At the r2SCAN+U level, layered LiFeO2 (R-3m) (element: Li) shows an energy above the convex hull with all lithium removed of 272 meV per atom.

According to r2SCAN+rVV10, Ba<sub>2</sub>Ag<sub>2</sub>ZnO<sub>2</sub>Se<sub>2</sub> (Cmce, #64) has a V/N of 20.1 Å³ per atom.

According to HSE, TaSbO<sub>3</sub> (I-4, #82) has a calculated direct band gap of 1.58 eV.

According to r²SCAN, Ba<sub>4</sub>Fe<sub>3</sub>CrO<sub>8</sub> (P4/mmm, #123) has a net magnetization of 0.00 Bohr magnetons per atom.

At the r2SCAN+rVV10 level, lead bromide iodide (Pnma, #62) shows a crystallographic density D<sub>x</sub> of 7.00 g/cm^3, a decomposition energy ΔE<sub>d</sub> (compound minus competing phases) of 6 meV per atom and an atomisation energy per atom of 2.90 eV per atom.

At the r²SCAN level, palladium bromide (Pnnm, #58) shows a V/N of 29.6 Å³ per atom. When PdBr2 (C2/c) is measured, the volume is 27.39 Å³/atom (diffraction).

At the r2SCAN+D3 level, antimony(III) fluoride (Ama2, #40) shows a crystallographic density D<sub>x</sub> of 4.67 g/cm^3 and a decomposition energy ΔE<sub>d</sub> (compound minus competing phases) of -80 meV per atom. Experimentally, SbF3 (Ama2) has a density of 4.38 g/cm³ (288 to 298 K).

At the r2SCAN+rVV10 level, KEu<sub>2</sub>InSe<sub>4</sub> (Cmmm, #65) (remark: the magnetic order is undecided) shows a site magnetic moment (max.) of 6.79 Bohr magnetons, a magnetic polarization J of 0.72 T, a magnitude of the spin polarisation P at the Fermi energy of 84 % and an energetic preference for ferromagnetism over the lowest-lying alternative ordering of 1 meV per magnetic atom.

According to r²SCAN, MgTeO4 (P2/c) has a net magnetization of 0.00 Bohr magnetons per atom.

According to r²SCAN, U2O2Te (I4/mmm) has a V/N of 20.5 Å³ per atom.

At the r²SCAN level, Mn3FeGaS6 (P3m1) shows a site magnetic moment (max.) of 4.30 Bohr magnetons, a magnetic polarization J of 0.00 T and an energetic preference for ferromagnetism over the lowest-lying alternative ordering of -161 meV per magnetic atom.

According to r²SCAN, KTO (C2/m, #12) has a net magnetization of 0.00 Bohr magnetons per atom.